First-principles data

Q: What does DD-RSH-CAM give for trigonal Sn2ZrS4Se2 (P3m1)?
A: The calculated smallest direct gap is 2.181 eV.

Q: What does HSE06 hybrid DFT give for tetragonal ordered Mg0.5Cd0.5SnP2 (I-4)?
A: The calculated smallest direct gap is 1.706 eV.

Task: estimate the N12-SX result for wurtzite GaN (P63mc) (+2.4% uniaxial strain along [1-100], other dimensions held).
Answer: calculated smallest direct gap 3.236 eV
Experiment gives unstrained GaN (P63mc) a band gap of 3.36 eV (300 K, direct).

Q: What does DD-PBE0 give for CaSrSTe (R3m)?
A: The calculated smallest direct gap is 3.486 eV.

Task: estimate the HSE06 hybrid DFT result for orthorhombic Ca2RbCl5 (Immm) (at 3 GPa).
Answer: calculated smallest direct gap 6.246 eV

Task: estimate the TASK result for tetragonal ordered CuIn0.5Ga0.5S2 (I-4) (with the lattice vectors of Cu2InGaSe4).
Answer: calculated smallest direct gap 2.237 eV

Q: What does optB88-vdW give for orthorhombic Sn2Ba3O7 (Cmmm) (biaxially strained by +1% in the (001) plane)?
A: The calculated smallest direct gap is 1.950 eV.

Task: estimate the optB88-vdW result for monoclinic Cd2ZnC3N6 (C2/m) (+2% equibiaxial strain in (010), other strain components zero).
Answer: calculated smallest direct gap 2.217 eV

Task: estimate the WC result for Mg2Cd3Te5 (I-4m2) (+2.4% uniaxial strain along [100]).
Answer: calculated smallest direct gap 1.283 eV
In the lab, Cd0.6Mg0.4Te (alloy, F-43m) shows a band gap of 2.35 eV (film, 5 K).

Q: What does HSE06 hybrid DFT give for rhombohedral Tl3SbSe3 (R3m)?
A: The calculated smallest direct gap is 1.371 eV.

Q: What does GW (G0W0 from HSE06) give for chalcopyrite InCuS2 (biaxially strained by +3% in the (001) plane)?
A: The calculated smallest direct gap is 0.964 eV.
When unstrained InCuS2 (tetragonal, I-42d) is measured, the band gap is 1.5 eV (direct).

Task: estimate the DD-PBE0 result for GaGeO3 (P-31m).
Answer: calculated smallest direct gap 4.965 eV

Task: estimate the HSE06 hybrid DFT result for rhombohedral BiGaMg2O6 (R3) (biaxially strained by -1.5% in the (10-10) plane).
Answer: calculated smallest direct gap 3.082 eV, energy relative to the unstrained cell 4.965 meV/atom and mean in-plane stress, positive in tension -4.748 GPa

Q: What does r2SCANh give for rhombohedral PbLiNO (R3m) (with the lattice vectors of LiGeNO)?
A: The calculated smallest direct gap is 0.973 eV.

Task: estimate the r2SCAN meta-GGA result for SnSiO4 (I-4) (-1.2% uniaxial strain along [100]).
Answer: calculated smallest direct gap 4.183 eV

Task: estimate the r2SCAN-L result for Hg3PbS3Te (Pmn21).
Answer: calculated smallest direct gap 0.886 eV

Task: estimate the HSE06 hybrid DFT result for monoclinic Ca3NF3 (P21/m).
Answer: calculated smallest direct gap 3.417 eV

Task: estimate the HSEsol result for rhombohedral ordered Hg0.4Mg0.6S (R3m).
Answer: calculated smallest direct gap 1.837 eV and hole mass (harmonic mean over directions) 0.433 m_e

Q: What does HLE17 give for rhombohedral IrNaSe2 (R3m)?
A: The calculated smallest direct gap is 1.215 eV.

Q: What does mBJ give for orthorhombic ordered Sn0.25Si0.75O2 (Cmmm)?
A: The calculated smallest direct gap is 4.968 eV.

Q: What does HSE06 hybrid DFT give for rhombohedral Al2Ga2BP5 (R3m) (biaxially strained by +1% in the (10-10) plane)?
A: The calculated smallest direct gap is 1.573 eV.

Task: estimate the HSE06 hybrid DFT result for vacancy-ordered double perovskite Cs2GeCl6.
Answer: calculated smallest direct gap 3.788 eV

Task: estimate the r2SCAN+D4 result for orthorhombic K5H4Cl (Immm) (with the lattice vectors of Rb5H4Cl).
Answer: calculated smallest direct gap 3.973 eV

Q: What does HSE06 hybrid DFT give for trigonal PtRbO6Cl (P312)?
A: The calculated smallest direct gap is 3.427 eV.

Task: estimate the LC-ωPBE result for orthorhombic Zn3Se2Te (Imm2) (biaxially strained by +3% in the (001) plane).
Answer: calculated smallest direct gap 6.435 eV

Q: What does B3LYP+SOC give for trigonal ordered Hg0.25Mg0.75Se0.75Te0.25 (P3m1) (biaxially strained by +1.2% in the (11-20) plane)?
A: The calculated smallest direct gap is 1.117 eV, the energy relative to the unstrained cell is 1.808 meV/atom and the mean in-plane stress, positive in tension is 0.823 GPa.

Task: estimate the rev-vdW-DF2 result for trigonal Pt2Hf3SSe9 (P3m1) (+0.5% uniaxial deformation along [1-100]).
Answer: calculated smallest direct gap 0.924 eV

Q: What does HSE06+D3 give for orthorhombic BrCl (Cmcm) (biaxially strained by +1% in the (100) plane)?
A: The calculated smallest direct gap is 3.271 eV.

Task: estimate the HSE06@PBE result for tetragonal AlPO4 (I-4).
Answer: calculated smallest direct gap 7.560 eV

Task: estimate the LAK result for trigonal AlScYN3 (P3m1) (-2% uniaxial deformation along [0001]).
Answer: calculated smallest direct gap 2.131 eV

Q: What does DD-r2SCANH give for Li2Sc2STe3 (C2) (on the lattice of Li2In2STe3)?
A: The calculated smallest direct gap is 3.270 eV.

Q: What does HSE06 hybrid DFT give for monoclinic Ag2CO3 (P21/m) (shear strain of +0.75% between the [001] and [010] directions)?
A: The calculated smallest direct gap is 2.808 eV, the energy relative to the unstrained cell is 0.029 meV/atom and the shear stress is 0.150 GPa.